DFT-PBEsol run on GaY₃O₆ in Cmc2₁ finished: theoretical smallest direct gap = 3.881 eV; vs expt.: band gap = 5.49 eV (powder, UV-visible absorption)
r2SCAN+D3(BJ) run on HfAl₂N₂ in R-3m, keeping the Sc₂HfN₂ lattice finished: theoretical band gap = 0.00 eV
PET-OMat-S (machine-learned potential) run on NiCuGe₃O₈ in Cm finished: lowest optical phonon at the zone centre (negative if imaginary) = 137.4 cm⁻¹
r2SCAN+rVV10 run on SnMg₃SrN₄ in Cm, ε_biax = +1.5% in the (001) plane finished: energy relative to the unstrained cell = 3.282 meV/atom, mean in-plane stress, positive in tension = 2.407 GPa
SevenNet-l3i5 (machine-learned potential) run on TaLu₃O₇ in C222₁ (remark: without LO-TO splitting) finished: top optical phonon = 873 cm-1
DFT-r2SCAN run on PdRuAl₂ in Fm-3m finished: energy of formation = -0.85 eV/atom
mBEEF run on InPt₇ in Fm-3m (remark: doubtful) finished: density of states within about 0.2 eV of the Fermi level = 1.023 states/eV per atom
DD-RSH-CAM run on Rb4TeSeS4 in Cm, on the lattice of Cs4TeSeS4 finished: theoretical band gap = 3.18 eV
DFT-PBEsol run on SnSc₄O₈ in C2/m finished: transverse speed of sound in a polycrystal = 3.247 km/s, elastic Debye temperature = 456.2 K
DFT-PBEsol run on Nb₂Ba₂O₇ in C2/m finished: hole mass (harmonic mean over directions) = 2.589 m_e, shear modulus (Hill average) = 15.46 GPa, Young's modulus (Hill average) = 42.31 GPa, Poisson's ratio (Hill average) = 0.368, longitudinal speed of sound in a polycrystal = 4.140 km/s
DFT-PBEsol run on ordered Si₀.₅Sn₀.₅ in R-3m finished: lowest optical phonon at the zone centre (negative if imaginary) = 50.45 cm⁻¹
DFT-r2SCAN run on Zn₂Ca₂SrP₄ in C2/m finished: volume = 21.3 Å³/atom
DFT-r2SCAN run on ScBaSiF in P4/nmm, ε_biax = +0.75% in the (100) plane finished: theoretical band gap = 0.86 eV
DFT-r2SCAN run on Cu2SiO4 in I-42d finished: lattice constant a = 7.038 Å, density = 4.624 g/cm³, mean distance to the nearest neighbour = 1.717 Å, shortest distance from Si to its first shell of neighbours = 1.632 Å, longest distance from Si to its first shell of neighbours = 1.632 Å
DFT-PBEsol run on Zn₅Rh₃ in Cmmm finished: elastic Debye temperature = 326.6 K
DFT-r2SCAN run on Li₂ZnSiS₄ in Pmn2₁ finished: lowest optical phonon at the zone centre (negative if imaginary) = 76.17 cm⁻¹, mean electronic relative permittivity = 4.333, long-wavelength refractive index (mean over directions) = 2.082
vdW-DF2 run on PtIr₅ in Cmmm, ε_biax = +2% in the (001) plane finished: volume = 16.4 Å³/atom
r2SCANh run on Ga₅P₂As₂Sb in R3m, under 6 GPa finished: volume = 21.2 Å³/atom
DFT-r2SCAN run on CuRh₂Ir₂ in Cm, under 20 GPa finished: lowest optical phonon at the zone centre (negative if imaginary) = 159.8 cm⁻¹
MACE-MPA-0 (machine-learned potential) run on Ag2ZnSn in I-4m2 finished: volume = 19.2 Å³/atom
DFT-PBEsol run on AlIn₅P₆ in Pmm2 finished: volume = 24.5 Å³/atom
PET-OMat-S+D3(BJ) (machine-learned potential) run on HgCaSe₂ in R-3m (remark: doubtful: the cell is unstable against strain in DFT) finished: elastic constant C11 = 79.87 GPa, elastic constant C12 = 53.83 GPa, elastic constant C13 = 40.29 GPa, elastic constant C33 = 72.78 GPa, elastic constant C44 = -6.89 GPa
DFT-r2SCAN run on ordered Mg₀.₇₅Cd₀.₂₅O in Pmmm, -0.75% uniaxial strain parallel to [100] finished: lattice constant a = 3.037 Å, lattice constant b = 4.391 Å, lattice constant c = 6.212 Å, density = 4.997 g/cm³, mean distance to the nearest neighbour = 2.118 Å, shortest distance from Mg to its first shell of neighbours = 2.057 Å
DFT-PBEsol run on FeCoSi2 in P4/mmm finished: net moment = 0.24 μB/atom